Simulation summary

- Bi₂ScAlO₆ [R3, no. 146]: HSE06 hybrid DFT volume 12.5 Å^3/atom
- Ga3AlAs2N2 [Cmm2]: PET-OMAD-S (machine-learned potential) volume 16.2 Å^3/atom
- Mn4GaAl [Cmmm], -1.2% biaxial strain in the (001) plane: PET-OMat-S (machine-learned potential) ΔE vs. the undeformed cell 3.975 meV atom⁻¹, mean in-plane stress σ∥ (positive = tensile) -4.745 GPa
- YNbO4 [Cmcm]: DFT (PBEsol) calculated bandgap energy 4.20 eV; vs lab value: YNbO4 (C2/c): optical gap = 4.4 eV (at an unstated temperature, from Tauc plots of transmittance, on a single crystal)
- TaNi4Ga [F-43m]: DFT (PBEsol) formation energy per atom -0.27 eV atom⁻¹
- LaSn₃P₄ [Pm3̄m, no. 221]: DFT-LDA volume 22.5 Å^3/atom
- Cd₂STe [R3m, no. 160]: rMGGAC calculated bandgap energy 1.09 eV
- PtNiSi2 [Pmc21]: rev-vdW-DF2 DOS near EF (about ±0.2 eV) 0.244 states/eV per atom
- Sr₂YScNi₄Zn₂ [C222, no. 21]: HSE06 hybrid DFT bulk modulus B 64 GPa
- TiPtAl2 [P4/mmm], on the lattice of TiNiAl2: HSE06 hybrid DFT DOS near EF (about ±0.2 eV) 0.259 states/eV per atom, Fermi-surface average of vF 5.433 10⁵ m/s
- ScMgPt2Al [I-4m2]: HSE06 hybrid DFT formation energy per atom -0.97 eV atom⁻¹
- Mn₃ZnN antiperovskite: DFT (PBEsol) magnetic moment 0.76 μ_B/atom